## HfNb2TiC4 (space group No. 12), -0.5% biaxial strain in the (100) plane
r²SCAN results
volume: 11.2 Å³ per atom

## Si3Ge2Sn (space group No. 156)
LDA results
energy of formation: 0.09 eV per atom

## MgZnAsI (space group No. 156)
SevenNet-0 (machine-learned potential) results
volume: 31.4 Å³ per atom

## thorium titanate (ThTi2O6) (space group No. 12), +2% uniaxial strain along [001]
HSE03 results
theoretical band gap: 4.41 eV

## cubic perovskite potassium zinc trifluoride, -0.8% uniaxial strain along [001]
r²SCAN results
lowest optical phonon at the zone centre (negative if imaginary): 133.2 cm⁻¹
mean electronic relative permittivity: 2.272
long-wavelength refractive index (mean over directions): 1.508
birefringence (extraordinary less ordinary index): -0.001
experiment: unstrained KZnF3 (Pm-3m): electronic permittivity = 2.17 (single crystal, infrared reflectivity at room temperature), refractive index = 1.53 (at 589 nm)

## CrFeB8 (space group No. 10), +2.4% biaxial strain in the (001) plane, other dimensions held
PBEsol results
remark: doubtful: the average over energy may be far from the value at the Fermi level itself, and can even change the other way
density of states within about 0.2 eV of the Fermi level: 0.196 states/eV per atom

## Ta5NbC3 (space group Cm), -3% biaxial strain in the (100) plane, other dimensions held
r²SCAN results
theoretical band gap: 0.00 eV

## SiNi3 (space group Pm-3m), on the lattice of PtNi3
PBEsol results
mean distance to the nearest neighbour: 2.545 Å
mean distance from the Si site to its 12 nearest neighbours: 2.545 Å

## FeCoPdNi (space group No. 47), +3% uniaxial strain along [010], other dimensions held
PBEsol results
mean distance to the nearest neighbour: 2.566 Å
shortest distance from Pd to its first shell of neighbours: 2.566 Å
longest distance from Pd to its first shell of neighbours: 2.611 Å

## V3S4Se2 (space group No. 164)
PBE results
net moment: 0.19 μB per atom

## YTiO3 (space group No. 221)
LAK results
theoretical band gap: 0.00 eV
experiment: YTiO3 (Pnma): band gap = 0.6 eV (single crystal, 4 K, absorption onset)

## MoAl5 (space group P6322), +2% uniaxial strain along [0001]
r²SCAN results
density of states within about 0.4 eV of the Fermi level: 0.189 states/eV per atom
energy relative to the unstrained cell: 5.090 meV/atom
uniaxial stress, positive in tension: 5.260 GPa

## 1:2 ordered perovskite barium magnesium niobium oxide, -2.4% uniaxial strain along [0001]
PBEsol results
volume: 13.3 Å³ per atom
experiment: unstrained Ba3MgNb2O9 (P-3m1): volume = 13.64 Å³/atom (diffraction)

## LiNbO3 (space group Amm2)
PBE results
remark: doubtful: it includes the strain energy of another functional's geometry
energy of formation: -2.54 eV per atom
experiment: LiNbO3 (hexagonal, R3c): formation enthalpy = -1365.2 kJ/mol (298 K)

## SbBN2 (space group No. 164)
LDA results
volume: 13.3 Å³ per atom

## Zn3Se2Te (space group P-3m1)
PBEsol results
density of states within about 0.2 eV of the Fermi level: 0.255 states/eV per atom
shear modulus (Hill average): 34.36 GPa
Young's modulus (Hill average): 89.53 GPa
elastic constant C11: 118.2 GPa
elastic constant C12: 56.17 GPa
elastic constant C13: 51.61 GPa